## tetragonal LaFeCoB2 (space group I-4m2)
DFT-r2SCAN results
modulus of rigidity (G): 77 GPa
Young's modulus: 195 GPa

## ZrFe2Si2 (space group I4/mmm)
DFT-r2SCAN results
modulus of rigidity (G): 82 GPa
Young's modulus: 211 GPa

## cubic RuH (space group Fm-3m)
DFT-PBE results
modulus of rigidity (G): 166 GPa
Young's modulus: 414 GPa

## CeAuSn (space group F-43m)
DFT-r2SCAN results
modulus of rigidity (G): 32 GPa
Young's modulus: 85 GPa

## monoclinic CaO2 (space group C2/c)
r²SCAN+rVV10 results
modulus of rigidity (G): 56 GPa
Young's modulus: 144 GPa

## Li2C3Se (space group R32)
DFT-r2SCAN results
modulus of rigidity (G): 40.3 GPa
Young's modulus: 98.5 GPa

## cubic GdB6 (space group Pm-3m)
DFT-r2SCAN results
modulus of rigidity (G): 102.2 GPa
Young's modulus: 258 GPa
experiment: Young's modulus 209 GPa (polycrystal, 96.7% dense)

## trigonal Sr3MgTa2O9 (space group P-3m1)
DFT-r2SCAN results
modulus of rigidity (G): 95 GPa
Young's modulus: 236 GPa

## GdTiNbN4 (space group Cmc21)
DFT-r2SCAN results
modulus of rigidity (G): 116 GPa
Young's modulus: 294 GPa

## monoclinic Al2SnO5 (space group C2/c)
DFT-r2SCAN results
modulus of rigidity (G): 133 GPa
Young's modulus: 335 GPa

## cubic Eu3AsN (space group Pm-3m)
DFT-r2SCAN results
modulus of rigidity (G): 38 GPa
Young's modulus: 94 GPa

## ZnBr2 (space group R-3m)
r²SCAN+rVV10 results
modulus of rigidity (G): 13 GPa
Young's modulus: 33 GPa

## V2AlB6 (space group P6/mmm)
DFT-r2SCAN results
modulus of rigidity (G): 209 GPa
Young's modulus: 496 GPa

## rhombohedral EuNbN2 (space group R-3m)
DFT-PBE results
modulus of rigidity (G): 127 GPa
Young's modulus: 315 GPa

## NbCoGeH (space group P4/nmm)
DFT-r2SCAN results
modulus of rigidity (G): 99 GPa
Young's modulus: 255 GPa

## rhombohedral CrTiN2 (space group R-3m)
DFT-PBE results
modulus of rigidity (G): 175.4 GPa
Young's modulus: 432 GPa

## NiAuBi2 (space group P-3m1)
DFT-r2SCAN results
modulus of rigidity (G): 25.9 GPa
Young's modulus: 71 GPa

## orthorhombic EuZnSn (space group Pnma)
DFT-r2SCAN results
modulus of rigidity (G): 35.4 GPa
Young's modulus: 86 GPa

## trigonal Li2ZrF6
r²SCAN+rVV10 results
modulus of rigidity (G): 44 GPa
Young's modulus: 109 GPa

## RbMnO2 (space group Cmcm)
r²SCAN+rVV10 results
modulus of rigidity (G): 17 GPa
Young's modulus: 45 GPa

## hexagonal MoN (space group P-6m2)
DFT-r2SCAN results
modulus of rigidity (G): 207.9 GPa
Young's modulus: 525 GPa
experiment: MoN (P63mc): shear modulus 190 GPa (ultrasonic sound velocities)

## tetragonal Na2BiSb (space group P4/mmm)
r²SCAN+rVV10 results
modulus of rigidity (G): 16 GPa
Young's modulus: 42 GPa

## orthorhombic TaVW2 (space group Immm)
DFT-r2SCAN results
modulus of rigidity (G): 73 GPa
Young's modulus: 201 GPa

## trigonal GdZnAlGe2 (space group P3m1)
DFT-r2SCAN results
modulus of rigidity (G): 46 GPa
Young's modulus: 116 GPa